DFT results

Calculations on CaMg₂CdTeSe₃ (space group #71) with DFT (PBEsol) yield a hole mass (harmonic mean over directions) of 0.459 m_e, a shear modulus (Hill average) of 32.04 GPa, a Young's modulus (Hill average) of 81.05 GPa, a highest zone-centre vibration of the computed cell of 260.6 cm⁻¹, a Poisson's ratio (Hill average) of 0.265 and a longitudinal speed of sound in a polycrystal of 4.507 km/s. With r2SCAN meta-GGA, we obtain for the (100) surface of Ti3GaAl2 (space group C2/m) (12.6 Å film) a work function of 3.99 eV. With optPBE-vdW, we obtain for a neutral Ni vacancy defect in Pd₃NiS₄ (space group #84) (32-atom host supercell, chemical potentials taken from the elemental phases) (remark: doubtful: it includes the strain energy of another functional's geometry) a formation energy of 2.14 eV. Calculations on the (001) surface of TaPt (space group #51) (19.9 Å slab) with DFT (PBEsol) yield a density of states within about 0.2 eV of the Fermi level of 0.846 states/eV per atom. With r2SCAN meta-GGA, we obtain for the (001) surface of V2Pt (space group I4/mmm) (11.8 Å film) a calculated band gap of 0.00 eV. With r2SCAN meta-GGA, we obtain for a (100) surface slab of TiMn₂Ga₃ (~8 Å thick ({110} of the parent tetragonal lattice), outermost Ga replaced by Zn) (remark: doubtful) a density of states within about 0.2 eV of the Fermi level of 0.752 states/eV per atom, a spin polarisation near the Fermi level of -27.83 % and a largest spin moment on one atom of 4.062 μB. With TASK, we obtain for a sheet of RhPoAt (space group C2/m) (2 layers) an ionization potential of 4.37 eV. Calculations on the (010) surface of Cu2ZnSiO4 (space group C2/m) (7.0 Å film) with HSE06 hybrid DFT yield an electron affinity of 3.20 eV. Calculations on ordered Ga₀.₄Al₀.₆N (space group #12) with DFT (PBEsol) yield a bulk modulus of 251 GPa. With HISS, we obtain for the (10-11) surface of Fe₂Sb₃ (space group #167) (7.8 Å slab) a net magnetic moment of 1.00 μB per atom. With HSE06 hybrid DFT, we obtain for Hg at the Al position in HfNb₂Al₂ (space group #127) (1 out of 12) a substitution energy of 1.91 eV. Calculations on the (001) surface of LaNi₄In₆ (space group #121) (14.2 Å slab) with v2-sregTM yield a density of states within about 0.2 eV of the Fermi level of 0.742 states/eV per atom. With SevenNet-0 (machine-learned potential), we obtain for NaBGeO₄ (space group #82) an elastic constant C44 of 42.91 GPa, a Poisson's ratio (Hill average) of 0.275, a longitudinal speed of sound in a polycrystal of 6.401 km/s, a transverse speed of sound in a polycrystal of 3.565 km/s and an elastic Debye temperature of 518.9 K. With r²SCAN+rVV10, we obtain for a neutral N vacancy (site 4 of 6) in Cr3HfTi2N6 (space group P3m1) (48-atom cell) a density of states within about 0.4 eV of the Fermi level of 0.308 states/eV per atom, a spin polarisation near the Fermi level of -3.28 %, a net spin moment of the cell of 31.2 μB and a largest spin moment on one atom of 2.570 μB. With HSE06 hybrid DFT, we obtain for the (100) surface of ordered PbSe₀.₇₅Te₀.₂₅ (space group #44) (12.4 Å slab) a calculated smallest direct gap of 1.087 eV. Calculations on Heusler MnCo2Si (space group Fm-3m) with PBEsol+DMFT yield a largest lasting moment of a d shell in the paramagnet of 3.301 μB and a largest instantaneous moment of a d shell of 3.500 μB. Calculations on the (001) surface of MnPt₃Cu (space group #63) (3.9 Å slab) with HSE06 hybrid DFT (remark: not the ground state) yield a density of states within about 0.2 eV of the Fermi level of 0.425 states/eV per atom, a spin polarisation near the Fermi level of -6.62 % and a largest spin moment on one atom of 4.527 μB. With TASK, we obtain for the (100) surface of GaAl4Sb5 (space group I-4m2) (6.5 Å film) an electron affinity of 4.54 eV. With HSE12s, we obtain for a sheet of γ′-GaSe (space group R-3m) (2 layers) a calculated band gap of 2.41 eV. Experimentally, GaSe (monolayer, P-6m2) has a band gap of 3.5 eV (monolayer, film, scanning tunnelling spectroscopy). With OFR2, we obtain for NbTe₂ (space group #194) a density of states within about 0.4 eV of the Fermi level of 0.666 states/eV per atom. Calculations on Ir at the Co position in TaCoGe (space group #216) (1 out of 8) with SevenNet-l3i5 (machine-learned potential) yield a substitution energy of -0.70 eV. Calculations on SnPt₁₅Al₈ (space group #8) with HSE06 hybrid DFT yield a density of states within about 0.4 eV of the Fermi level of 0.221 states/eV per atom. With DFT (PBEsol), we obtain for a (110) film of VCoAs (about 8 Å thick (on the ordered crystal's own axes)) a largest spin moment on one atom of 0.000 μB. Calculations on the (100) surface of BaPt₂As₂ (space group #139) (4.5 Å slab) with DFT (PBEsol) yield a calculated band gap of 0.00 eV. Calculations on the (11-20) surface of LiCrSe2 (space group R-3m) (14.6 Å film) with HSE06 hybrid DFT yield an ionization potential of 5.42 eV. With r2SCAN meta-GGA, we obtain for a two-dimensional (2D) nanosheet of WMoS₃Se (remark: doubtful) an electron affinity of 4.29 eV. Calculations on InGaAl₆Sb₈ (space group #8) with HSE06 hybrid DFT (remark: doubtful: it includes the strain energy of another functional's geometry) yield an energy of mixing from InAl3Sb4 and GaAl3Sb4 in the P3m1 structure of -0.347 meV/atom. Calculations on Cu3AsTe4 (space group Pmn21) with DFT (PBEsol) yield an elastic Debye temperature of 198.9 K. Calculations on the (0001) surface of Mg₃ZnAl₃ (space group #176) (11.7 Å slab) with vdW-DF2 (remark: doubtful: it includes the strain energy of another functional's geometry) yield a surface energy of 0.42 J/m². With EV93, we obtain for a neutral Se vacancy defect in a sheet of InSbSeTe₂ (calculated in a cell of 35 atoms) (remark: doubtful) an electron affinity of 4.00 eV. With mBEEF, we obtain for the (11-20) surface of RbPbTlBr₆ (space group #149) (3.8 Å slab) a calculated band gap of 2.30 eV. Calculations on a neutral Ca vacancy defect (site 1 of 2) in Ca₂SnBiO₆ (space group #146) (calculated in a cell of 30 atoms) with r²SCAN+SOC yield a density of states within about 0.4 eV of the Fermi level of 0.101 states/eV per atom.